Calculated properties

We ran DFT-r2SCAN on Li4Ni3O3F4 (space group I4/mmm) and found that its largest spin moment on one atom is 1.610 μB.
As measured, Mn3Sn (P63/mmc) has an ordered moment of 3 μB (for Mn, by neutron diffraction). We ran RPBE on Mn3Sn (space group P63/mmc, hexagonal) (magnetic ordering: ferromagnetic) and found that its largest spin moment on one atom is 1.650 μB.
We ran DFT-r2SCAN on LiBa2Fe3O6 (space group Fmmm, orthorhombic) and found that its largest spin moment on one atom is 3.550 μB.
We ran DFT-HSE06 on SrCaVO4 (space group I4mm, tetragonal) and found that its largest spin moment on one atom is 0.814 μB.
We ran PBE+U on Li6CuCrF12 (space group R-3) and found that its largest spin moment on one atom is 2.900 μB.
When AsFeNi2O6 (space group R3, rhombohedral) is calculated with DFT-PBE, the largest spin moment on one atom is 1.454 μB.
When Tl2InCrF6 (space group Fm-3m, cubic) is calculated with PBE+U, the largest spin moment on one atom is 2.950 μB.
When CdCoO2 (space group Cmmm, orthorhombic) is calculated with DFT-r2SCAN, the largest spin moment on one atom is 2.615 μB.
Measurements on CrNiAs (P-62m) find an ordered moment of 1.25 μB (powder, for Cr, neutron diffraction). When CrNiAs (space group P-62m, hexagonal) is calculated with DFT-PBE, the largest spin moment on one atom is 2.800 μB.
We ran DFT-r2SCAN on MnCu2F6 (space group P21/c, monoclinic) and found that its largest spin moment on one atom is 4.450 μB.
Experiment gives Fe3PO7 (R3m) an ordered moment of 4.3 μB (rhombohedral, non-centrosymmetric, powder, for Fe). We ran DFT-r2SCAN on grattarolaite (Fe3PO7) (space group R3m, rhombohedral) and found that its largest spin moment on one atom is 4.040 μB.
When ErAgOS (space group I-4m2, tetragonal) is calculated with DFT-PBE, the largest spin moment on one atom is 2.772 μB.
When KCoO2 (space group I-4, tetragonal) (+0.75% isotropic strain within the (001) plane) is calculated with DFT-PBE, the largest spin moment on one atom is 2.168 μB, the energy relative to the unstrained cell is 0.345 meV/atom and the mean in-plane stress, positive in tension is 0.564 GPa.
We ran DFT-PBEsol on BaNiSe2 (space group R-3m, rhombohedral) (-1% isotropic strain within the (0001) plane) and found that its largest spin moment on one atom is 1.107 μB, its energy relative to the unstrained cell is 1.431 meV/atom and its mean in-plane stress, positive in tension is -0.940 GPa.
When ilmenite-type MnSnO3 (space group R-3) (+2.25% shear strain between [11-20] and [0001]) is calculated with DFT-r2SCAN (remark: not the ground state), the largest spin moment on one atom is 4.529 μB.
We ran DFT-r2SCAN on La2NiSnO6 (space group P21/c, monoclinic) (+1.5% isotropic strain within the (001) plane) and found that its largest spin moment on one atom is 1.656 μB.
We ran LDA+U on SrCeAlO4 (space group I4mm) and found that its largest spin moment on one atom is 0.956 μB.
Measurements on unstrained H2NiO2 (beta, brucite type, P-3m1) find an ordered moment of 2 μB (powder, for Ni, neutron diffraction). When β-H2NiO2 (-0.75% isotropic strain within the (0001) plane) is calculated with LDA+U, the largest spin moment on one atom is 1.668 μB, the energy relative to the unstrained cell is 0.764 meV/atom and the mean in-plane stress, positive in tension is -2.047 GPa.
When CdVO3 (space group Cmcm, orthorhombic) (optimized starting from the Cmc2_1 phase) is calculated with revTPSS, the largest spin moment on one atom is 0.972 μB.
When Ca2CrOF6 (space group Cc, monoclinic) is calculated with DFT-r2SCAN, the largest spin moment on one atom is 2.230 μB.
When MgVB3O7 (space group Cmme, orthorhombic) is calculated with PBE+U, the largest spin moment on one atom is 1.910 μB.
When Sr2TiMnO6 (space group P4/mmm, tetragonal) (-0.8% isotropic strain within the (001) plane) is calculated with SCAN (remark: not the ground state), the largest spin moment on one atom is 2.601 μB.
When KLaCrO3 (space group C2, monoclinic) (ε_biax = +2.4% in the (001) plane, all other strains zero) is calculated with DFT-HSE06, the largest spin moment on one atom is 2.798 μB.
We ran DFT-r2SCAN on K3V2SbO6 (space group C2/m, monoclinic) and found that its largest spin moment on one atom is 2.510 μB.
In experiments on unstrained CsMnI3 (P63/mmc), the ordered moment is 3.7 μB (powder, for Mn, neutron diffraction). We ran DFT-PBE on CsMnI3 (space group P63/mmc, hexagonal) (ε_biax = -3.6% in the (0001) plane, all other strains zero) and found that its largest spin moment on one atom is 4.205 μB, its energy relative to the unstrained cell is 10.47 meV/atom and its mean in-plane stress, positive in tension is -1.181 GPa.
We ran rev-vdW-DF2 on BeMnAsCl (space group Cm, monoclinic) and found that its largest spin moment on one atom is 3.987 μB.
We ran PBE+U on MgCuO2 (space group Pm, monoclinic) and found that its largest spin moment on one atom is 0.796 μB.
We ran PBE+U on ZnFeCoO4 (space group P4122) and found that its largest spin moment on one atom is 4.290 μB.
When EuCuZn4 (space group Cmmm, orthorhombic) is calculated with PBE+U, the largest spin moment on one atom is 6.740 μB.
In the lab, CoS2 (Pa-3) shows an ordered moment of 0.9 μB (pyrite, for Co, 2 K). When CoS2 (space group Pa-3) is calculated with DFT-HSE06, the largest spin moment on one atom is 1.121 μB.
Experimentally, unstrained MnS (α, Fm-3m) has an ordered moment of 5 μB (for Mn, 4.2 K). When MnS (space group P63/mmc, hexagonal) (uniaxially strained by -2.4% along [11-20]) is calculated with WC, the largest spin moment on one atom is 3.769 μB.
We ran DFT-r2SCAN on Ag3V2SbO6 (space group C2/m, monoclinic) and found that its largest spin moment on one atom is 1.770 μB.